Within rev-vdW-DF2+SOC, Cu2Sb-type MnAlGe [P4/nmm, No. 129] (-0.5% uniaxial strain along [100]) is found to have a magnetic moment of 0.58 μB/atom. As measured, unstrained MnAlGe (Cu2Sb type, P4/nmm) has a saturation moment per atom of 0.567 μB.
molysite (FeCl3) [R-3] was studied in r²SCAN+rVV10 (remark: not the ground state), where its magnetic moment equals 1.25 μB/atom.
Within PBEsol, KCrSe₂ (potassium chromium selenide) [R3̄m, No. 166] is found to have a magnetic moment of 0.75 μB/atom. When KCrSe2 (R-3m) is measured, the saturation moment per atom is 0.6825 μB (in a saturating field, 2 K, vibrating-sample magnetometry).
HfFeAs (hafnium iron arsenide) [P6̄2m, No. 189] was studied in r2SCAN (remark: not the ground state), where its magnetic moment equals 0.50 μB/atom.
LaV₂O₆ (lanthanum vanadium oxide) [C2/m, No. 12] (+3% biaxial strain in the (010) plane, other dimensions held) was studied in vdW-DF2, where its magnetic moment equals 0.11 μB/atom.
the Fe-Al-Ga compound Fe₆Al₅Ga₃ [Pm, No. 6] was studied in r2SCAN (remark: doubtful), where its magnetic moment equals 0.65 μB/atom.
Within r2SCAN, Fe₅Ge₂ (iron germanide) [Ibam, No. 72] (+2% biaxial strain in the (001) plane) (remark: doubtful: it relaxed to a cell whose proportions differ from the given one's by over 8%) is found to have a magnetic moment of 1.87 μB/atom.
the Fe-Pd-Mn compound Fe₂PdMn₆ [C2/m, No. 12] (-0.8% biaxial strain in the (001) plane) was studied in PBEsol (remark: not the ground state; doubtful), where its magnetic moment equals 0.19 μB/atom.
Y₂CoWO₆ (yttrium cobalt tungsten oxide) [R3̄, No. 148] (spins alternating (10-11) planes) was studied in r2SCAN, where its magnetic moment equals 0.10 μB/atom.
Within PBEsol, Co2PtNi3 [P3m1] (-1.2% biaxial strain in the (0001) plane) is found to have a magnetic moment of 0.93 μB/atom.
Within WC, HfFe2 [Fd-3m] (spins parallel) is found to have a magnetic moment of 1.03 μB/atom. In experiments on HfFe2 (MgCu2 type, Fd-3m), the saturation moment per atom is 0.973 μB.
Within PBEsol+SOC, Ca₂Co₃As₄ (calcium cobalt arsenide) [P4mm, No. 99] is found to have a magnetic moment of 0.10 μB/atom.
Within HSEsol, MnFe₂SiGe [Pmma, No. 51] is found to have a magnetic moment of 1.70 μB/atom.
Within rMS-RPBEl, MoZrTi₂O₈ (molybdenum zirconium titanium oxide) [P422, No. 89] (at 3 GPa) is found to have a magnetic moment of 0.17 μB/atom.
Within LDA, the V-Co-Pt compound VCo₂Pt [P4/mmm, No. 123] is found to have a magnetic moment of 0.19 μB/atom.
Within r2SCAN, half-Heusler ErNiSb (+2% biaxial strain in the (110) plane, other dimensions held) is found to have a magnetic moment of 1.00 μB/atom.